Computed values

## Si₂Te (Cmcm, #63)
r2SCAN+rVV10 results
ΔE_f: 0.00 eV atom⁻¹

## Th2C (R-3m)
r2SCAN+rVV10 results
ΔE_f: -0.27 eV atom⁻¹

## Eu₃HgO (Pm-3m, #221)
DFT-r2SCAN results
ΔE_f: -1.46 eV atom⁻¹

## VMnGa8 (Pm-3m)
DFT-r2SCAN results
ΔE_f: -0.17 eV atom⁻¹

## RbFe2P2 (I4/mmm)
DFT-r2SCAN results
ΔE_f: -0.50 eV atom⁻¹

## MgCdSi2As4 (I-4)
HSEsol results
ΔE_f: -0.30 eV atom⁻¹

## Na₄CoO₃ (Cc, #9)
r2SCAN+rVV10 results
ΔE_f: -1.40 eV atom⁻¹

## Tl2Cu2Zr3Se8 (C2/m)
r2SCAN+rVV10 results
ΔE_f: -1.14 eV atom⁻¹

## BaGaAlS₄ (P4/nbm, #125)
DFT-r2SCAN results
ΔE_f: -1.56 eV atom⁻¹

## Sc₂Fe (I4/mmm, #139)
DFT-r2SCAN results
ΔE_f: 0.03 eV atom⁻¹

## Mn₂SbTe (P-6m2, #187)
DFT-r2SCAN results
ΔE_f: -0.31 eV atom⁻¹

## KZn₄SbO₇ (P6₃mc, #186)
DFT-r2SCAN results
ΔE_f: -1.70 eV atom⁻¹

## Ba₁₆O₁₅Te (Im-3m, #229)
r2SCAN0 results
ΔE_f: -2.62 eV atom⁻¹

## YRuB₂ (Pnma, #62)
DFT-r2SCAN results
ΔE_f: -0.65 eV atom⁻¹

## AgZn₂GaSe₄ (I-42m, #121)
DFT-HSE06 results
ΔE_f: -0.72 eV atom⁻¹

## Fe4Al3Si (P4/mmm)
DFT-r2SCAN results
ΔE_f: -0.23 eV atom⁻¹

## BiIn₃₁N₃₂ (Pm-3m, #221)
r2SCANh results
ΔE_f: 0.11 eV atom⁻¹

## Mg₂SeS (P-4m2, #115)
DFT-HSE06 results
ΔE_f: -1.48 eV atom⁻¹

## O3-NaCrO₂
r2SCAN+U results
ΔE_f: -2.27 eV atom⁻¹
experiment: formation enthalpy -876.5 kJ/mol (298 K, Kubaschewski's thermochemical tables)

## NaInSe2 (R-3m)
DFT-HSE06 results
ΔE_f: -0.93 eV atom⁻¹

## CdPd₃S₄ (P4₂/m, #84)
r2SCAN+rVV10 results
ΔE_f: -0.45 eV atom⁻¹

## Al2CS (P-3m1)
DFT-HSE06 results
ΔE_f: -0.69 eV atom⁻¹

## B2 PdBe (Pm-3m)
DFT-r2SCAN results
ΔE_f: -0.58 eV atom⁻¹

## Ca₁₆Ge₁₅O₄₆(CO₂) (P-1, #2)
r2SCANh results
ΔE_f: -2.40 eV atom⁻¹